First-principles data

We ran DFT (LDA) on TiSi7C8 (P3m1) and found that its atomic volume is 10.5 Å³/atom.

We ran DFT-PBE on TiNb2N3 (I4/mmm) and found that its atomic volume is 10.4 Å³/atom.

When PtCu3Sn4 (P2/m) is calculated with PET-OMAD-S (machine-learned potential), the atomic volume is 18.8 Å³/atom.

We ran PET-OMat-S (machine-learned potential) on ZrTi2CrC4 (C2/m) and found that its atomic volume is 10.5 Å³/atom.

We ran DFT-r2SCAN on Lu2CuGa8 (P4/mmm) and found that its atomic volume is 17.6 Å³/atom.

We ran DFT (LDA) on β-Si3N4 (under 5 GPa pressure) and found that its atomic volume is 10.0 Å³/atom. Experimentally, Si3N4 (P63/m) at ambient pressure has a volume of 10.39 Å³/atom (200 K, diffraction).

When Fe2PdNi (P4/mmm) (-1.5% isotropic strain within the (001) plane) is calculated with DFT-PBEsol, the atomic volume is 11.8 Å³/atom.

When SnSi4Ge5 (Cm) (uniaxial [001] strain of +0.8%) is calculated with DFT-PBEsol, the atomic volume is 22.8 Å³/atom.

We ran DFT-PBEsol on Mg4PbP2Sb2 (P4/mmm) and found that its atomic volume is 26.4 Å³/atom.

We ran SevenNet-0 (machine-learned potential) on TiZr3O8 (Pmm2) and found that its atomic volume is 11.4 Å³/atom.

We ran DFT-PBEsol on InGa2P3 (P3m1) and found that its atomic volume is 21.8 Å³/atom.

We ran DFT-PBE on CdMnS2 (I-42d) and found that its atomic volume is 23.3 Å³/atom.

When Al2AsSb (R3m) (+0.8% biaxial strain in the (0001) plane) is calculated with PBE+D3, the atomic volume is 26.6 Å³/atom.

When Ga4NPAs2 (Cm) is calculated with GFN1-xTB (tight binding), the atomic volume is 20.5 Å³/atom.

When CuAl2-type CrSb2 (I4/mcm) (spins ferromagnetic) is calculated with DFT-PBEsol, the atomic volume is 19.4 Å³/atom. When CrSb2 (Pnnm) is measured, the volume is 22.59 Å³/atom (diffraction).

We ran DFT-PBEsol on Ti4CdAlC2 (P-6m2) (-1.6% isotropic strain within the (10-10) plane) and found that its atomic volume is 13.8 Å³/atom.

When HfSi3O8 (Fmm2) is calculated with DFT-PBEsol, the atomic volume is 20.4 Å³/atom.

When La2SO6 (C2/c) (+1.6% isotropic strain within the (010) plane) is calculated with DFT-PBE, the atomic volume is 14.2 Å³/atom.

When AgHgPS3 (Cc) is calculated with PET-OMAD-S (machine-learned potential), the atomic volume is 21.0 Å³/atom.

We ran MACE-MPA-0 (machine-learned potential) on HfZrO4 (Pmmn) (+0.8% isotropic strain within the (001) plane) and found that its atomic volume is 11.7 Å³/atom.

We ran DFT-PBE on In2Ga2SeTe3 (Fmm2) (+1.2% isotropic strain within the (001) plane) and found that its atomic volume is 30.8 Å³/atom.

When rhombohedral BaTiO3 (R3m) (-1.5% isotropic strain within the (0001) plane) is calculated with MACE-MPA-0 (machine-learned potential), the atomic volume is 13.1 Å³/atom. As measured, unstrained BaTiO3 (R3m) has a volume of 12.83 Å³/atom (diffraction).

When In2Ga5AlP8 (P3m1) is calculated with DFT-PBEsol, the atomic volume is 21.4 Å³/atom.

When Ti2Ga (P63/mmc) is calculated with DFT-PBEsol, the atomic volume is 15.7 Å³/atom. As measured, Ti2Ga (P63/mmc) has a volume of 16.15 Å³/atom (diffraction).

We ran DFT-PBE on Ni12Al4C (P4/mmm) and found that its atomic volume is 11.1 Å³/atom.

When Hf2TiMoSi2 (P21/m) (-2.4% isotropic strain within the (010) plane) is calculated with DFT-PBE, the atomic volume is 16.7 Å³/atom.

We ran RPBE on CaF2-type NiSi2 (under 3 GPa pressure) and found that its atomic volume is 13.5 Å³/atom. When NiSi2 (Fm-3m) at ambient pressure is measured, the volume is 13.17 Å³/atom (diffraction).

We ran PET-OMat-S (machine-learned potential) on TiRu3Al6 (Amm2) (under 5 GPa pressure) and found that its atomic volume is 14.0 Å³/atom.

When MgHgI4 (P-4m2) is calculated with SevenNet-l3i5+D3(BJ) (machine-learned potential), the atomic volume is 39.7 Å³/atom.

When MAX-phase Mo2GaC (-1.2% isotropic strain within the (0001) plane) is calculated with DFT-r2SCAN, the atomic volume is 13.1 Å³/atom.

We ran DFT-PBE on PdCoNi (P-6m2) and found that its atomic volume is 12.7 Å³/atom.

When Hf2ZrTiO8 (P2) is calculated with DFT-PBE, the atomic volume is 13.6 Å³/atom.